compound, symmetry, case, method, remark, volume [Å³/atom], experimental value
CoPtNi2Si4, Pm, -, DFT (PBEsol), -, 12.5, -
Pd8Zr, #139, at 2 GPa, DFT (r2SCAN), -, 15.3, -
NiCuTi4, #123, -, r2SCAN+rVV10, -, 14.7, -
Pd2Pt2GeSi3, #6, -, DFT (r2SCAN), -, 15.3, -
6R-TaSe2, R3m, at 3 GPa, r2SCAN+D3(BJ)-ATM, -, 20.8, TaSe2 (P63/mmc) at ambient pressure: volume 21.67 Å³/atom (diffraction)
BiInNi2, #99, -, optPBE-vdW, -, 18.7, -
HgAg2GeSe2Te2, #1, -, PET-MAD-S 1.6 (machine-learned potential), -, 29.9, -
Xe, P63/mmc, -, HSE06+D3, -, 71.8, -
Cr3C2, #63, -, hybrid DFT (HSE06), -, 8.6, Cr3C2 (Pnma): volume 8.98 Å³/atom (diffraction)
ReRb2Cl6, #225, -, DFT (r2SCAN), -, 28.0, -
Ir3Co4, R3m, +2% uniaxial strain along [1-100], DFT (PBEsol), -, 12.4, -
NaBrF2, #166, -, DFT (PBEsol), -, 18.2, -
CaAt2, #164, +3% biaxial strain in the (0001) plane, rev-vdW-DF2, -, 44.6, -
AuAgEu2As2, #187, +3% uniaxial strain along [1-100], DFT (PBEsol), -, 22.5, -
Fe2WCSn, #123, -1% biaxial strain in the (001) plane, DFT (LDA), doubtful, 12.0, -
ordered ZrSe1.2Te0.8, #164, -0.5% biaxial strain in the (0001) plane, rVV10, -, 27.9, -
MnB4, #71, -, DFT (r2SCAN), -, 7.3, MnB4 (C2/m): volume 7.33 Å³/atom (diffraction)
SnCu2Te3, #44, at 3 GPa, HSE12s, -, 27.6, -
Y2PtZn, P4/mmm, -, HISS, -, 21.9, -
IrCo3Nb2, #166, -, PET-OMat-S (machine-learned potential), -, 13.6, -
Zn5Ag, #65, -0.75% uniaxial strain along [010], DFT (PBEsol), -, 14.3, -
GeSi5, #156, -, DFT (LDA), -, 19.9, -
MnCrMo2, #225, -, SevenNet-l3i5 (machine-learned potential), -, 13.0, -
CdPb3Se4, #123, P4/mmm order, DFT (PBEsol), -, 27.0, -
CuCoCa2O4, #71, Immm order with 50% unlike pairs, DFT (r2SCAN), -, 12.1, -
GaAg5Mn2, #10, -, hybrid DFT (HSE06), -, 17.4, -
MoV11, #71, -0.75% uniaxial strain along [010], SevenNet-l3i5 (machine-learned potential), -, 13.6, -
PdTa, #129, -2% uniaxial strain along [100], DFT (PBEsol), -, 16.1, -
Sn3Ge2Si7, P3m1, -, DFT (PBEsol), -, 23.8, -
Nb2ZrSi2C5, #156, P3m1 order with 40% unlike pairs, DFT (r2SCAN), -, 13.1, -
PbHf2, #140, -, DFT (r2SCAN), -, 22.9, -
Sc5Sb4S, I4/mmm, -, DFT (PBEsol), -, 23.0, -